Calculated properties

Compound  Space group  Method  Volume per atom [Å^3/atom]  measured
NiPtCuAl3  Pmm2  PET-OMat-S (machine-learned potential)  16.3  -
Pb3ZnS3Se  R3m  r2SCAN  24.4  -
cubic GeO2  Fm-3m, No. 225  r2SCAN  8.9  GeO2 (P42/mnm): volume = 9.26 Å³/atom (diffraction)
Hf2Ir2Co2ZnIn  P-4m2  PET-OMat-S (machine-learned potential)  15.6  -